Q: What does HSE06 give for a (010) slab of Ag2HgSiSeTe3 (Cm, no. 8) (4.4 Å thin film)?
A: The average nearest-neighbor distance ⟨d_NN⟩ is 2.519 angstrom, the film thickness (nucleus to nucleus) is 4.076 angstrom and the minimum nearest-neighbour distance is 2.302 angstrom.

Task: estimate the r2SCAN result for Ge replacing Ga (Ge(Ga)) in LiAgGa2S4 (I-42m, no. 121) (substituted fraction x = 1/8).
Answer: a-axis length 5.307 angstrom, c lattice constant 11.81 angstrom, ⟨d⟩ from the doped site to its 4 NNs 2.387 angstrom and per-atom volume change ΔV/V_0 1.150 %

Q: What does PBEsol give for a (100) slab of MgLaPt (P4/nmm, no. 129) (8.4 Å thin film)?
A: The workfunction is 3.18 eV.

Q: What does PBEsol give for a (11-20) slab of Y3Bi2S (P-3m1, no. 164) (8.4 Å thin film)?
A: The γ_surf is 0.93 J m-2.

Task: estimate the MS-PBEl result for barium ruthenate (Imma, no. 74) (remark: doubtful).
Answer: magnetization M 0.38 μB per atom
Measurements on BaRuO3 (3C cubic perovskite, Pm-3m) find a saturation moment per atom of 0.16 μB.

Q: What does HSE06 give for a (10-10) slab of Mg2FeGa3 (P63/mmc, no. 194) (9.0 Å thin film) (remark: doubtful)?
A: The workfunction is 3.84 eV.

Task: estimate the ωB97X result for rock-salt MgSe (Fm-3m).
Answer: median of the optical transition energies 11.26 eV

Q: What does PBEsol+SOC give for the (010) surface of CaSn2Se3 (C2/m) (12.7 Å film) (remark: doubtful: it includes the strain energy of another functional's geometry)?
A: The γ_surf is 0.47 J m-2.

Task: estimate the MS-PBEl result for a (100) slab of BaPd2Al (Pmmn, no. 59) (8.6 Å thin film).
Answer: workfunction 2.98 eV

Task: estimate the DD-RSH-CAM result for Re replacing Al (Re(Al)) in WAlO4 (C2/m, no. 12) (substituted fraction x = 1/8) (remark: doubtful: the cells may differ in a second way, such as a distortion that only some of them made, so their differences needn't come from the stated change).
Answer: calculated width of the largest electronic gap close to E_F 1.838 eV and calculated occupied-unoccupied gap 0.000 eV

Q: What does r2SCAN give for a (110) slab of LiNbFeSn (F-43m, no. 216) (4.3 Å thin film)?
A: The largest local spin magnetic moment μ_spin is 2.846 μB.

Task: estimate the HSE06 result for Rh replacing Gd (Rh(Gd)) (site 1 of 2) in cubic gadolinia (substituted fraction x = 1/16).
Answer: calculated width of the largest electronic gap close to E_F 3.829 eV, calculated occupied-unoccupied gap 3.829 eV, total magnetic moment per cell 105 μB and largest local spin magnetic moment μ_spin 6.925 μB
When undoped Gd2O3 (bixbyite, Ia-3) is measured, the band gap is 5.3 eV.

Q: What does rMS-RPBEl give for neutral O at an interstitial site (O(i)) in Hf4GePN2 (P-6m2, no. 187) (32-atom host supercell, chemical potentials taken from the elemental phases) (remark: doubtful: it includes the strain energy of another functional's geometry)?
A: The energy of formation is -1.73 eV.

Q: What does PBEsol give for a neutral Sc monovacancy (V(Sc)) in ScHfMo4 (F-43m, no. 216) (calculated in a cell of 24 atoms)?
A: The electronic density of states near the Fermi level (within about 0.4 eV) is 0.953 states/eV per atom.

Task: estimate the PET-OMat-S (machine-learned potential) result for ordered Hg0.25Zn0.75Se (Pmn21, no. 31).
Answer: compression modulus 51 GPa

Task: estimate the r2SCAN+SOC result for ordered PbCdS1.5Te0.5 (Cm, no. 8).
Answer: calculated E_gap 0.68 eV